Calculated properties

Experimentally, CdTe (zincblende, F-43m) has a formation enthalpy of -22.1 kcal/mol. Within DFT (PBEsol), cadmium telluride (#61) is found to have an E_f of -0.34 eV/atom. A P atom occupying a C lattice site (next to 6 Ta) in Zr2Ta2MoC5 (zirconium tantalum molybdenum carbide) (#12) (substituted fraction x = 1/15) was studied in DFT (r2SCAN), where its cell length a equals 5.630 Å, its cell length b equals 3.251 Å, its c lattice constant equals 13.26 Å, its doped-site bond distance d_avg, averaged over the 6 nearest neighbours equals 2.463 Å and its relative change in mean atomic volume equals 3.455 %. Within hybrid DFT (HSE06), a neutral Ge vacancy (site 4 of 6) in SnGe6Se3Te4 (#8) (calculated in a cell of 42 atoms) is found to have a computed largest energy gap near the Fermi level of 0.592 eV and a computed energy gap between occupied and unoccupied states of 0.000 eV. Sb substituting for Ge in BaNiGe (Pnma) (1 in 8) was studied in DFT (r2SCAN), where its near-Fermi-level density of states (DOS, window half-width ≈ 0.4 eV) equals 0.551 states/eV per atom. The (100) facet of HfRuSi (hafnium ruthenium silicide) (#62) (d_slab = 6.4 Å) was studied in BLYP, where its work function equals 4.04 eV. Y2Pd6PS7 (R3) (far pair) was studied in HSEsol, where its near-Fermi-level density of states (DOS, window half-width ≈ 0.4 eV) equals 0.209 states/eV per atom. A N atom occupying an O lattice site in hafnium oxide (#60) (substituted fraction x = 1/16) was studied in DFT (PBEsol), where its net spin magnetisation per cell equals 1 μB and its maximum local spin moment equals 0.624 μB. A neutral I vacancy in a sheet of CoTeI (calculated in a cell of 36 atoms) was studied in hybrid DFT (HSE06), where its computed energy gap between occupied and unoccupied states equals 0.000 eV. Within hybrid DFT (HSE06), Bi substituting for Ge (site 2 of 2) in La5Ge2Te (Fmmm) (1 in 8) is found to have a near-Fermi-level density of states (DOS, window half-width ≈ 0.4 eV) of 0.954 states/eV per atom. A H atom occupying an O lattice site (site 3 of 4) in monocalcium aluminate (#11) (substituted fraction x = 1/16) was studied in r²SCAN+rVV10 (remark: doubtful: it includes the strain energy of another functional's geometry), where its substitution energy equals 7.75 eV. Within PET-OMat-S (machine-learned potential), a Li atom occupying a Cu lattice site (site 1 of 2) in Cu-In-Ga compound Cu6InGa (#187) (substituted fraction x = 1/36) is found to have a substitution energy of -0.43 eV. In experiments on Co (Fm-3m), the volume is 11.13 Å³/atom (291 K, diffraction). Within DFT (PBEsol), face-centered cubic cobalt is found to have an atomic volume of 10.4 Å³ per atom.